When chalcopyrite BeSnAs2(001) is calculated with r²SCAN, the surface energy γ is 0.9 J/m^2.
We ran r2SCAN+U on LaSc7O12 (No. 146) (spin-restricted) and found that its E_f is -3.9 eV/atom.
We ran r2SCAN+rVV10 on Zr4TeS11 (No. 6) and found that its compression modulus is 39 GPa.
When BaOsIrB2 (No. 119) is calculated with r2SCANh, the ρ is 9.92 g/cm³ and the formation energy with respect to competing phases is -6 meV/atom.
We ran r2SCAN+U on CuNbO3 (C2/m) and found that its computed band gap is 1.7 eV. In experiments on it, the band gap is 2.0 eV.
We ran r²SCAN on ThN2 (No. 139) and found that its E_f is -1.2 eV/atom.
We ran r²SCAN on HfZrO4 (No. 65) (temperature: 300, grain: 20) and found that its largest principal value of the r2SCAN BTE lattice thermal conductivity tensor at 300 K is 27.52 W/(m·K), its directionally averaged lattice thermal conductivity κ_l at 300 K for a monoisotopic composition (Peierls–Boltzmann equation, r2SCAN) is 19.81 W/(m·K), its r2SCAN BTE 4ph share of heat-carrying phonon scattering at T = 300 K is 5.8 %, its phonon mean free path at 50% cumulative lattice thermal conductivity at 300 K (BTE, r2SCAN) is 33.7 nm, its κ_L along a at 300 K (BTE, r2SCAN) is 16.58 W/(m·K) and its r2SCAN lattice thermal conductivity κ_L in the b direction at 300 K from the phonon Boltzmann equation is 14.77 W/(m·K).
We ran r²SCAN on Ca3CdO4 (Pm-3m) and found that its net magnetic moment μ is 0.0 μB per atom.
When GaAlSi2As2(0001) (No. 186) is calculated with r2SCAN+rVV10 (remark: may be polar), the surface energy γ is 1.2 J/m^2.
When Cs2SnP2 (No. 72) is calculated with r2SCAN+rVV10, the ρ is 4.05 g/cm³, the formation energy with respect to competing phases is 9 meV/atom and the cohesive energy E_c is 2.95 eV/atom.
When NaTaWSi4O14 (No. 7) is calculated with r²SCAN, the computed band gap is 3.2 eV.
When Sn6SiO8 (No. 216) is calculated with HSE06, the computed band gap is 2.2 eV.